{"formula": "magnesium manganese sulfide (Mg3Mn4S8)", "sg": "C2/m", "xc": "r2SCAN meta-GGA", "mean atomic volume [Å^3/atom]": 18.1}
{"formula": "AgTiF6", "sg": "P-1", "expt.": "volume = 14.10 Å³/atom (diffraction)", "xc": "r2SCAN meta-GGA", "mean atomic volume [Å^3/atom]": 13.8}
{"formula": "RbMnSbCl6", "sg": "P312", "xc": "r2SCAN+U+rVV10", "mean atomic volume [Å^3/atom]": 31.0}
{"formula": "Sr2CaRuO6", "sg": "I4/m", "xc": "r2SCAN meta-GGA", "mean atomic volume [Å^3/atom]": 13.5}
{"formula": "cesium bismuth fluoride (Cs3Bi2F9)", "sg": "P321", "xc": "r2SCAN meta-GGA", "mean atomic volume [Å^3/atom]": 25.1}
{"formula": "Hf-Nb-Ga compound Hf2NbGa", "sg": "P4/mmm", "xc": "r2SCAN meta-GGA", "mean atomic volume [Å^3/atom]": 19.1}
{"formula": "CsS2AtO8", "sg": "C2/m", "xc": "r2SCAN meta-GGA", "mean atomic volume [Å^3/atom]": 19.1}
{"formula": "tantalum aluminum germanide (TaAlGe)", "sg": "C2/c", "xc": "r2SCAN meta-GGA", "mean atomic volume [Å^3/atom]": 16.2}
{"formula": "potassium sodium zinc fluoride (K2NaZnF6)", "sg": "Fm-3m", "xc": "r2SCAN meta-GGA", "mean atomic volume [Å^3/atom]": 14.0}
{"formula": "Cs2Mo3O9(TeO3)", "sg": "P63", "expt.": "volume = 16.10 Å³/atom (293 K, diffraction)", "xc": "r2SCAN meta-GGA", "mean atomic volume [Å^3/atom]": 16.3}
{"formula": "C2H8Cl5Hg2N", "sg": "P2_1/c", "xc": "r2SCAN+rVV10", "mean atomic volume [Å^3/atom]": 15.1}
{"formula": "calcium cerium vanadium oxide (CaCe3V4O16)", "sg": "P-4m2", "xc": "r2SCAN+U", "mean atomic volume [Å^3/atom]": 14.2}
{"formula": "Ba-In-Bi compound Ba2In2Bi5", "sg": "P4/mmm", "xc": "r2SCAN+rVV10", "mean atomic volume [Å^3/atom]": 33.6}
{"formula": "tungsten molybdenum manganese boride (WMo2MnB4)", "sg": "Amm2", "xc": "r2SCAN meta-GGA", "mean atomic volume [Å^3/atom]": 10.0}
{"formula": "Fe-Zn compound Fe4Zn9", "sg": "I-43m", "xc": "r2SCAN meta-GGA", "mean atomic volume [Å^3/atom]": 13.5}
{"formula": "copper zinc rhodium fluoride (CuZnRhF6)", "sg": "P4_2nm", "xc": "r2SCAN meta-GGA", "mean atomic volume [Å^3/atom]": 12.0}
{"formula": "potassium thallium neptunium chloride (KTlNpCl6)", "sg": "P-31c", "xc": "r2SCAN+rVV10", "mean atomic volume [Å^3/atom]": 33.3}
{"formula": "NiCu4Zn5", "sg": "P4/mmm", "xc": "r2SCAN meta-GGA", "mean atomic volume [Å^3/atom]": 12.3}
{"formula": "La-Au-Al compound LaAu11Al", "sg": "C2/m", "xc": "r2SCAN meta-GGA", "mean atomic volume [Å^3/atom]": 19.0}
{"formula": "cesium rubidium tungsten sulfide (CsRbWS4)", "sg": "P2_1/m", "xc": "r2SCAN+rVV10", "mean atomic volume [Å^3/atom]": 31.5}
{"formula": "BaMnFeP2", "sg": "I-4m2", "xc": "r2SCAN meta-GGA", "mean atomic volume [Å^3/atom]": 20.2}
{"formula": "Ti-Rh-Pd compound Ti2RhPd", "sg": "I4/mmm", "xc": "r2SCAN meta-GGA", "mean atomic volume [Å^3/atom]": 15.1}
{"formula": "Hf-Mo-Pd compound Hf6MoPd", "sg": "I4/mmm", "xc": "r2SCAN meta-GGA", "mean atomic volume [Å^3/atom]": 20.1}
{"formula": "NbCoRuSn", "sg": "F-43m", "xc": "r2SCAN meta-GGA", "mean atomic volume [Å^3/atom]": 15.5}